AgAlTe2 (I-42d) was studied in DFT (PBEsol), where its V/N equals 29.9 Å³/atom. In the lab, it shows a volume of 29.31 Å³/atom (diffraction).
Within rSCAN, BaPt5 (P6/mmm) is found to have a V/N of 19.4 Å³/atom.
Within DFT (PBE), the ZrO2(1 0 0) surface (Pca2_1) (d_slab = 10.5 Å) is found to have an E_vac − E_VBM of 7.30 eV.
Within DFT (PBE), the HgTe(1 0 0) surface (I-4m2) (d_slab = 8.8 Å) (remark: doubtful: it includes the strain energy of another functional's geometry) is found to have an E_surf of 0.02 J/m².
Within r2SCAN meta-GGA, Cu substituting for Mn (site 1 of 2) in Mn3O4 (I41/amd) (1 in 12) (remark: not the ground state) is found to have a net spin magnetic moment per cell of 46 μ_B and a maximum local spin moment of 4.386 μ_B.
Within HSE06 hybrid DFT, HfSnC2 (P-4m2) is found to have a calculated band gap of 1.43 eV.
the Mo2Re(1 0 0) surface (Fmmm) (d_slab = 6.2 Å) was studied in DFT (PBEsol), where its work function φ equals 4.12 eV.
Within DFT (PBEsol), an atomically thin sheet of BiSb3SeS3Te2 (remark: doubtful: it includes the strain energy of another functional's geometry) is found to have a mixing enthalpy ΔH_mix with respect to BiSb3Se4Te2 and BiSb3S4Te2 in the same 2D structure of -0.106 meV/atom.
Within DFT (PBE), InAlGa2O6 (R3) is found to have a bulk modulus B of 187 GPa.
Within r2SCAN meta-GGA, Al3PAs2 (P3m1) is found to have a V/N of 22.1 Å³/atom.
the bcc Fe(1 1 0) surface (Im-3m) (d_slab = 5.9 Å) was studied in DFT (PBEsol), where its magnetic moment equals 2.52 Bohr magnetons per atom.
Within PET-OMat-S (machine-learned potential), the SrIn2Al2(1 0 0) surface (Imm2) (d_slab = 7.1 Å) is found to have an E_surf of 0.56 J/m².